DFT results

At the PBEsol level, Nb2CoIr3 (R-3m) shows a DOS within ~0.2 eV of E_F of 1.340 states/eV per atom, a spin polarization near the Fermi level of -7.92 %, a Hill shear modulus of 131.7 GPa, a Young's modulus E in the Hill approximation of 343.6 GPa, a single-crystal elastic constant C11 of 497.9 GPa and a single-crystal elastic constant C12 of 207.7 GPa.
At the r²SCAN level, TaNb5As2P4 (Imm2) (-3% biaxial strain in the (001) plane) shows a softest optical mode frequency at q = 0 (negative if unstable) of 59.81 1/cm.
At the HSE06 level, tetragonal LiTlCd2F4Cl2 (I4mm) (at 1 GPa) shows a volume of 20.3 Å3/atom.
According to r2SCAN+D4, tetragonal Rb2K2Na4SeS3 (I4mm) (remark: doubtful: it includes the strain energy of another functional's geometry) has a heat of formation of -1.30 eV per atom.
At the MS-B86bl level, Zn2SnSiSb2P2 (P1) shows a heat of formation of -0.07 eV per atom.
At the PBEsol level, CaNiZn (Imma) (remark: without LO-TO splitting) shows a highest Γ-point phonon frequency of 225 1/cm.
According to PBEsol, orthorhombic LaPd2SbAs (Cmcm) has a heat of formation of -0.89 eV per atom.
According to SevenNet-l3i5 (machine-learned potential), trigonal Sr3Ga3Ge2SbO14 (P321) has a heat of formation of -2.17 eV per atom.
According to PBEsol, spinel magnesium orthosilicate has a softest optical mode frequency at q = 0 (negative if unstable) of 201.7 1/cm, an orientation-averaged phonon thermal conductivity at room temperature of 32.27 W m⁻¹ K⁻¹ and an average κ_L at room temperature (isotopically pure) of 33.24 W m⁻¹ K⁻¹. In experiments on Mg2SiO4 (forsterite, Pnma), the thermal conductivity is 3.336 W/(m K) (ceramic).
According to WC, HfFe2Pd9 (P-3m1) (remark: not the ground state; doubtful: it includes the strain energy of another functional's geometry) has a mixing energy relative to FePd3 and HfPd3 in the Pm-3m structure of 15.49 meV atom⁻¹.
According to SG4, trigonal Ba2MgO3 (P-3m1) has a volume of 16.5 Å3/atom.
At the PBEsol level, VPd2 (Immm) (-1.6% uniaxial strain along [001]) (remark: without LO-TO splitting) shows a highest Γ-point phonon frequency of 234 1/cm.
At the HSE06 level, D022 TaNi3 (-1.2% biaxial strain in the (100) plane) (remark: without LO-TO splitting) shows a highest Γ-point phonon frequency of 265 1/cm.
According to PBEsol, rhombohedral HgInBiSe (R3m) has a volume of 33.6 Å3/atom.
According to PBEsol, CoCuAl4 (R-3m) has a ρ_0λ within the basal plane of 8.742 10⁻¹⁶ Ω m², a ρ × λ parallel to the c axis of 11.20 10⁻¹⁶ Ω m², a Hill-averaged Poisson ratio of 0.303, a polycrystalline P-wave velocity of 6.536 km/s, an isotropic aggregate V_S of 3.476 km/s and a Debye temperature Θ_D from the average sound velocity of 466.6 K.
According to PBE0+SOC, orthorhombic dicalcium silicate (Fddd) has a volume of 13.2 Å3/atom. When Ca2SiO4 (P21/c) is measured, the volume is 12.32 Å³/atom (diffraction).
At the HSE06 level, Sr2Cu2HgO2Se2 (I4/mmm) shows a calculated band-gap energy of 0.00 eV.
At the HSE06 level, orthorhombic LuMn2Ge2 (Fmmm) shows a net magnetization of 1.58 Bohr magnetons per atom.
At the r2SCAN+D3(BJ) level, Cu2ZnSiS4 (Pc) shows a volume of 17.6 Å3/atom. Experiment gives Cu2ZnSiS4 (Pmn21) a volume of 18.26 Å³/atom (296 K, diffraction).
At the HSE06 level, Y2Ag2Sn (P2/m) shows a calculated band-gap energy of 0.00 eV.
According to PET-MAD-S 1.6+D3(BJ) (machine-learned potential), Ag2ZrCl6 (R-3) (+2% biaxial strain in the (0001) plane) (remark: without LO-TO splitting) has a highest Γ-point phonon frequency of 318 1/cm.
At the HSE06 level, Cu2Ir (Cmcm) shows a calculated band-gap energy of 0.00 eV.
At the r²SCAN level, cubic MoNiAl2 (Fm-3m) (+3% biaxial strain in the (001) plane) (remark: doubtful) shows an E(ε) − E(0) of 16.58 meV atom⁻¹.
At the r²SCAN level, Ti3Cu4 (I4/mmm) (+1% uniaxial strain along [001], other dimensions held) shows a net magnetization of 0.06 Bohr magnetons per atom.
According to GW (G0W0@r2SCAN), tetragonal InAl2P2As (I-4m2) has a calculated minimum direct energy gap of 2.560 eV.
According to r2SCAN+rVV10, tetragonal PtIrAl2 (I-4m2) has a volume of 14.1 Å3/atom.
According to r2SCAN+D3(BJ), tetragonal Pd5SnSe2 (I4/mmm) (+3% biaxial strain in the (001) plane, other dimensions held) (remark: without LO-TO splitting) has a highest Γ-point phonon frequency of 212 1/cm.
According to rVV10, PtS2Cl2 (C2/m) has a volume of 21.3 Å3/atom.
At the r²SCAN level, tetragonal Mg5CdPt4Au2 (I4/mmm) (at 5 GPa) (remark: without LO-TO splitting) shows a highest Γ-point phonon frequency of 334 1/cm.
According to PBEsol+D3(BJ), LaAuO2 (R-3m) has a softest optical mode frequency at q = 0 (negative if unstable) of 81.83 1/cm.
At the r²SCAN level, tetragonal magnesium boron nitride (P4/mmm) (at 5 GPa) shows a Hill shear modulus of 57.27 GPa, a Young's modulus E in the Hill approximation of 152.0 GPa, a single-crystal elastic constant C11 of 333.3 GPa, a single-crystal elastic constant C12 of 35.72 GPa and a single-crystal elastic constant C13 of 64.30 GPa.
According to r²SCAN, tetragonal silver gallium sulfide (-4.5% biaxial strain in the (001) plane) has an E(ε) − E(0) of 18.70 meV atom⁻¹ and a mean in-plane stress σ_∥ (positive = tensile) of -3.206 GPa.